Simulation summary

## Fe5O3H3F7 (P1)
r²SCAN+U results
formation energy: -2.0 eV/atom

## Ba2Mn3CoAs4 (C2/m)
r2SCAN results
formation energy: -0.9 eV/atom

## TaTlSe3 (P6_3mc)
PBE results
formation energy: -0.6 eV/atom

## Nb3CeO9 (Pmmm)
r2SCAN results
density: 5.12 g/cm³
energy above competing phases: 17 meV/atom
cohesive energy: 6.86 eV/atom
states at Fermi level: 0.10 per eV per atom

## Mn2Li2OS2 (I4/mmm)
r2SCAN results
density: 3.22 g/cm³
energy above competing phases: 73 meV/atom
cohesive energy: 4.06 eV/atom

## Li5ReN4 (Pmmn)
r2SCAN results
formation energy: -0.8 eV/atom

## GaInRb2F6 (Fm-3m)
G0W0@r²SCAN results
least direct gap by G0W0 from r2SCAN: 6.57 eV
excess of the least direct gap over the band gap by G0W0 from r2SCAN: 0.37 eV

## V2CuO6 (Pm), element: Cu
r²SCAN+U results
field gradient Vzz at Cu: 21.70 10²¹ V/m²
asymmetry η of the gradient at Cu: 0.02
quadrupole coupling of ⁶³Cu: 115.43 MHz
quadrupole resonance frequency of ⁶³Cu: 57.72 MHz

## HfMg (Pm-3m)
r2SCAN results
volume: 21 Å³/atom

## U9C3P2S4 (P-3m1), pH: 7
a Pourbaix diagram (r²SCAN, with tabulated energies of ions and oxides) results
driving force to decompose in water at pH 7 and 0 V: 2.25 eV per atom
share of its atoms other than O and H that dissolve or leave as gas at pH 7 and 0 V: 50 %
volume of the solids with oxygen that it turns into at pH 7 and 0 V, over its own: 1.0

## ZrCa3NaSe5 (P-1)
r²SCAN+rVV10 results
volume: 24 Å³/atom

## perovskite UBaO3 (Pnma)
PBE results
magnetic moment: 0.4 μB/atom

## ScBe2F7 (C2/m)
r2SCAN results
computed least direct gap: 7.45 eV

## EuB2C2 (I4/mcm)
PBE results
volume: 11 Å³/atom

## CsRhCl3 (Pm-3m)
r²SCAN+rVV10 results
density: 4.74 g/cm³
energy above competing phases: 151 meV/atom
cohesive energy: 3.46 eV/atom
states at Fermi level: 0.13 per eV per atom

## Sr2GeS4 (P2_1)
HSE06 results
computed least direct gap: 3.62 eV

## RaTe (Fm-3m)
r2SCAN results
volume: 48 Å³/atom

## AlScMg2Se5 (P3m1)
HSE06 results
computed least direct gap: 2.72 eV

## Lu3C4 (P4/mmm)
r2SCAN results
density: 10.01 g/cm³
energy above competing phases: 38 meV/atom
cohesive energy: 6.68 eV/atom
states at Fermi level: 0.25 per eV per atom

## MgRbAs (P4/nmm)
r2SCAN results
volume: 29 Å³/atom

## Fe2Sr7O11 (I4/mmm)
r2SCAN results
formation energy: -2.6 eV/atom

## pyrochlore Mn2Sb2O7
r²SCAN+U results
formation energy: -1.8 eV/atom

## NiCoSe2 (Pmma)
r2SCAN results
volume: 16 Å³/atom

## RhSCl (R3m)
r²SCAN+rVV10 results
density: 4.90 g/cm³
energy above competing phases: -12 meV/atom
cohesive energy: 4.19 eV/atom

## NaAu2Sn2 (I4/mmm)
r2SCAN results
density: 8.65 g/cm³
cohesive energy: 3.07 eV/atom
states at Fermi level: 0.39 per eV per atom

## Na3Fe2(PO4)3 (C2/c)
r2SCAN results
formation energy: -2.3 eV/atom

## MnHg8O (C2/m), species: Hg, start: crystal
r2SCAN results
energy to give off solid Hg: -0.03 eV per Hg atom
mass that the first step gives off as Hg: 95.8 %

## CoBa2O3 (C2/m)
r²SCAN+U results
volume: 18 Å³/atom

## TiBeO3 (R-3c)
PBE results
magnetic moment: 0.0 μB/atom

## InLaBa2Se5 (Cmc2_1), gap: HSE06, wavelength: 589, thickness: 500
r²SCAN+rVV10 with independent particles and HSE06's gap, at 589 nm results
refractive index at 589 nm: 2.76
birefringence at 589 nm: 0.159

## Ni3CdCs4F12 (R-3m)
r²SCAN+U results
bulk modulus: 54 GPa

## RbPt2In2 (I4/mmm), no spin
r2SCAN results
density: 9.60 g/cm³
cohesive energy: 3.79 eV/atom
states at Fermi level: 0.46 per eV per atom